HSE06@PBE gives an orthorhombic In$_{2}$AlAs$_{3}$(010) slab (Imm2, No. 44) (12.6 Å thick) a theoretical band gap of 1.6 eV. GGA-PBE gives a beta-tin nitride(0001) slab (P6$_{3}$/m, No. 176) (8.7 Å thick) a mean distance to the nearest neighbour of 2.031 Å, a distance between the film's outermost nuclei of 7.702 Å and a shortest distance between two atoms of 1.973 Å. HSE06@PBE gives a two-dimensional (2D) nanosheet of Hf$_{2}$SnS$_{5}$O (remark: doubtful) an ionization energy of 6.8 eV. GGA-PBE predicts that trigonal ScYAlN$_{3}$ (P3m1, No. 156) has a theoretical widest gap near the Fermi level of 0.227 eV and a theoretical gap between filled and empty levels of 0.227 eV. PET-OMat-S (machine-learned potential) predicts that orthorhombic Zn$_{5}$SeTe$_{4}$ (Imm2, No. 44) (remark: without LO-TO splitting) has a highest zone-center phonon frequency of 200 cm-1. SevenNet-0+D3(BJ) (machine-learned potential) gives the (11-20) surface of CuPt-ordered Ga2PAs (R3m) (3.9 Å film) a surface energy of 0.8 J/m2. r²SCAN predicts that the (0001) surface of α-Ga2O3 (R-3c) (9.0 Å film) has a mean distance to the nearest neighbour of 1.878 Å, a distance between the film's outermost nuclei of 6.947 Å and a shortest distance between two atoms of 1.779 Å. HSE06@PBE gives orthorhombic Na$_{3}$PN$_{2}$O$_{6}$ (Imm2, No. 44) a theoretical smallest direct gap of 4.203 eV. HSE06@PBE gives the (010) surface of cerussite (lead carbonate) (5.2 Å thick) an ionization energy of 7.9 eV. GGA-PBEsol predicts that a S substitutional on N (site 3 of 4) in trigonal WMoN$_{2}$ (P3m1, No. 156) (doped with 25% sulfur and biaxially strained by -1.6% in the (0001) plane) has a density of states within about 0.4 eV of the Fermi level of 0.532 states/eV per atom. GGA-PBEsol gives a EuGe2-type calcium disilicide(11-20) slab (P-3m1, No. 164) (9.7 Å thick) a work function of 4.0 eV. GGA-PBEsol gives a half-Heusler TaFeSb(110) slab (F-43m, No. 216) (10.5 Å thick) (remark: doubtful: it includes the strain energy of another functional's geometry) a surface energy of 2.4 J/m2. SevenNet-0 (machine-learned potential) gives monoclinic MgZn$_{5}$O$_{6}$ (Cm, No. 8) a formation energy of -1.7 eV/atom. DFT-LDA predicts that a sheet of GaGeTe (R-3m) (2 layers) has a theoretical smallest direct gap of 0.658 eV. GGA-PBE gives a rhombohedral magnesium silicon nitride(11-20) slab (R3m, No. 160) (6.2 Å thick) a theoretical smallest direct gap of 1.663 eV. In the lab, MgSiN2 (Pna21) shows a smallest direct gap of 6.35 eV (film, optical transmittance). GGA-PBEsol predicts that monoclinic GaAlSeS$_{2}$ (Cm, No. 8) has a volume of 20 Å³/atom. GGA-PBEsol gives a tetragonal lanthanum dicarbide(001) slab (9.8 Å thick) a work function of 4.2 eV. GGA-PBE predicts that a monoclinic In$_{5}$GaAs$_{6}$(010) slab (Cm, No. 8) (19.4 Å thick) has a mean distance to the nearest neighbour of 2.600 Å, a distance between the film's outermost nuclei of 17.98 Å and a shortest distance between two atoms of 2.502 Å. DFT-LDA predicts that a neutral Te-site vacancy (site 7 of 7) in trigonal ScGeBi$_{3}$Te$_{7}$ (P3m1, No. 156) (36 atoms/cell) (remark: doubtful: the moment doesn't fit the electron count, so bands are partly filled on this k-mesh) has a net spin moment of the cell of 0.972 μB and a largest spin moment on one atom of 0.225 μB. TPSS predicts that a neutral In-site vacancy in rhombohedral InAlN$_{2}$ (R-3m, No. 166) (28-atom supercell, elemental reference states) (remark: doubtful: it includes the strain energy of another functional's geometry) has a formation energy of 3.2 eV. GGA-PBE gives rhombohedral scandium aluminate (R3c, No. 161) a static dielectric constant of 16. PET-OMAD-S (machine-learned potential) gives fluorite-type Al$_{2}$Cu a volume of 16 Å³/atom. When Al2Cu (I4/mcm) is measured, the volume is 14.96 Å³/atom (diffraction). PBE+D2 gives a monoclinic NaLiAl$_{2}$O$_{4}$(010) slab (C2/m, No. 12) (7.1 Å thick) an electron affinity of 2.1 eV. WC gives Li4Sc2TaNbS8 (C2/m) (remark: doubtful: it includes the strain energy of another functional's geometry) a formation energy of -1.5 eV/atom. GGA-PBE gives a rhombohedral FeNi(11-20) slab (R-3m, No. 166) (7.6 Å thick) a net magnetic moment of 1.7 μB/atom. GGA-PBE predicts that an I substitutional on Te (site 2 of 3) in monoclinic Cd$_{3}$HgSTe$_{3}$ (Pm, No. 6) (site fraction 1/12) has a theoretical gap between filled and empty levels of 0.000 eV. SevenNet-0 (machine-learned potential) predicts that orthorhombic Sb$_{3}$O$_{7}$F (Cmmm, No. 65) has a volume of 12 Å³/atom. GGA-PBEsol gives rhombohedral Ga$_{3}$Al$_{2}$As$_{4}$Sb (R3m, No. 160) a formation energy of -0.3 eV/atom. PBE+D3(BJ) gives a two-dimensional (2D) nanosheet of trigonal palladium thiophosphate (P-3m1, No. 164) (1 monolayer) a formation energy of -0.3 eV/atom. GGA-PBEsol gives Fe substituting for Ti (site 5 of 5) in CrTi5ZrN7 (I4mm) (10% Fe) a lattice constant a of 3.009 Å, a lattice constant c of 29.50 Å, a mean distance from the doped site to its 6 nearest neighbours of 2.087 Å and a change in volume per atom of -0.965 %. GGA-PBEsol gives L12 TiRh$_{3}$ a density of states within about 0.4 eV of the Fermi level of 0.840 states/eV per atom. GGA-PBEsol gives In substituting for Sn (site 1 of 2) in Sn3GeO8 (Immm) (1 in 6) a theoretical widest gap near the Fermi level of 0.993 eV and a theoretical gap between filled and empty levels of 0.000 eV.